Calculated properties

[DSH] Br4 Na1 Tl3 in Cmmm, tellurium incorporated on the bromine sublattice (next to 2 Na and 4 Tl), doped with 25% tellurium: calculated largest Eg near the Fermi energy = 1.690 eV, calculated E_LUMO − E_HOMO = 0.000 eV
[MACE-MPA-0 (machine-learned potential)] Nb1 Ni1 O4 in C2/m: mean atomic volume = 12.7 Å³/atom
[HSEsol] Cu2 Pt1, (001)-oriented slab, thickness of about 11 Å, with substitution of the outermost Cu by Ag: vacuum work function = 5.19 eV
[DFT (PBEsol)] Nb1 Sn1 Zr1 in I4/mmm: B0 = 136 GPa
[r²SCAN+rVV10] ordered In0.5Ga0.5S0.5Te0.5 in P-3m1, 2D sheet, layer count 3 (remark: doubtful): E_vac − E_CBM = 4.98 eV
[MVS] ordered Sn0.5Ge0.5S0.75Se1.25 in Pm, 2D sheet, thickness 1 layer (remark: doubtful): E_vac − E_CBM = 5.60 eV
[DFT (PBEsol)] Cl1 O1 Pu1(1 0 0) surface in P4/nmm, 9.8 Å thick: net spin moment = 1.67 Bohr magnetons per atom
[r²SCAN+SOC] Ba8 La1(1 0 0) surface in I4/mmm, 6.3 Å thick: electronic density of states near the Fermi level (within about 0.2 eV) = 2.112 states/eV per atom
[DFT (PBEsol)] Cu3 Sn1(0001) surface in P63/mmc, 4.2 Å thick: vacuum work function = 4.47 eV
[DFT (PBEsol)] Ba2 Cu1 Ir1 in R3m, neutral iridium-site vacancy, 28-atom supercell, referenced to the pure elements: energy of formation = 0.70 eV
[r2SCAN meta-GGA] Co4 Mn3 Si1 in I4/mmm, arsenic incorporated on the silicon sublattice, 1 of 4 replaced: lattice parameter a = 3.992 Å, lattice parameter c = 11.33 Å, mean dopant–neighbour distance over the 8 closest atoms = 2.449 Å, relative change in volume per atom = 0.974 %
[DFT (PBEsol)] In1 N1 Ti2(10-10) surface in P63/mmc, 13.2 Å thick: vacuum work function = 3.64 eV
[r²SCAN+rVV10] Cu3 In1 O2(0 1 0) surface in Cmce, 11.0 Å thick: valence band maximum below the vacuum level = 4.84 eV
[r2SCAN meta-GGA] ordered Sc0.5In0.5N in Pmma, arsenic incorporated on the nitrogen sublattice (next to 5 In and 1 Sc), 1 of 16 replaced: substitution energy = 3.27 eV
[HSE06 hybrid DFT] Ag1 Ho1 Te2 in P-421m (remark: doubtful): calculated band gap Eg = 1.53 eV
[r2SCAN meta-GGA] Al6 Ir1 La1 in P4/mmm, zinc incorporated on the aluminum sublattice (9-fold site), 1 of 24 replaced: electronic density of states near the Fermi level (within about 0.4 eV) = 0.316 states/eV per atom
[EAM (force field)] TiTaMo4 in Cmmm, (100) surface, 8.9 Å film: E_surf = 2.00 J/m^2
[N12] C4 Si2 Ti1 W1(11-20) surface in P3m1, 7.9 Å thick: vacuum work function = 3.97 eV
[vdW-DF2] Ge6 Mo2 Ti1 in C222, arsenic incorporated on the germanium sublattice (next to 5 Ge, 2 Mo and 3 Ti), 1 of 24 replaced (remark: doubtful: it includes the strain energy of another functional's geometry): substitution energy = 0.26 eV
[HSE06 hybrid DFT] BaMg2P2O8 in P-3: calculated lowest direct bandgap = 6.649 eV
[HSEsol] O2 Ti1(0 0 1) surface in Pnma, 9.0 Å thick: valence band maximum below the vacuum level = 7.68 eV [observed: O2 Ti1 (P42/mnm): ionisation energy 7.36 eV (single crystal, (001) face, photoelectron spectroscopy)]
[r²SCAN+SOC] Ca3 La1 Sn12 in P4/mmm: electronic density of states near the Fermi level (within about 0.4 eV) = 0.431 states/eV per atom
[r²SCAN+SOC] Ti4ZnGa11 in P4mm, Nb substituting for Ti (site 3 of 4), 25% Nb: electronic density of states near the Fermi level (within about 0.4 eV) = 0.273 states/eV per atom
[r²SCAN+rVV10] Al1 As1 S1 Zn1(11-20) surface in R3m, 7.8 Å thick: E_vac − E_CBM = 3.59 eV
[r2SCAN meta-GGA] Be1 S1 Te2 Zn2 in P63mc, selenium incorporated on the sulfur sublattice, 1 of 8 replaced: lattice parameter a = 4.053 Å, lattice parameter c = 19.97 Å, avg. dopant–NN distance = 2.221 Å, relative change in volume per atom = 0.574 %
[PET-OMat-S (machine-learned potential)] RbMgBiCl6 in P312, neutral H interstitial, 27-atom cell, from the pure elements: energy of formation = 1.73 eV
[r2SCAN meta-GGA] As6 Bi2 Sn3 in Cm, indium incorporated on the tin sublattice (site 1 of 3), 1 of 9 replaced: electronic density of states near the Fermi level (within about 0.4 eV) = 0.230 states/eV per atom
[PBEsol+U] Ag2 Cl6 Mn1 Pb1 in R-3: largest local magnetic moment (spin contribution) = 4.474 Bohr magnetons
[r²SCAN+SOC] Y2PdGa in P4/mmm, Al substituting for Ga, 1 in 8: electronic density of states near the Fermi level (within about 0.4 eV) = 0.543 states/eV per atom
[HSE06 hybrid DFT] Ag1 Ga1 Te4 Zn2 in Pm: formation energy = -0.43 eV per atom
[BEEF-vdW] Zr3TiN in C2/m: electronic density of states near the Fermi level (within about 0.4 eV) = 1.022 states/eV per atom
[vdW-DF3-opt1] Ag1 Al5 Ti4(1 1 0) surface in P4/mmm, 8.0 Å thick (remark: doubtful: it includes the strain energy of another functional's geometry): E_surf = 1.75 J/m^2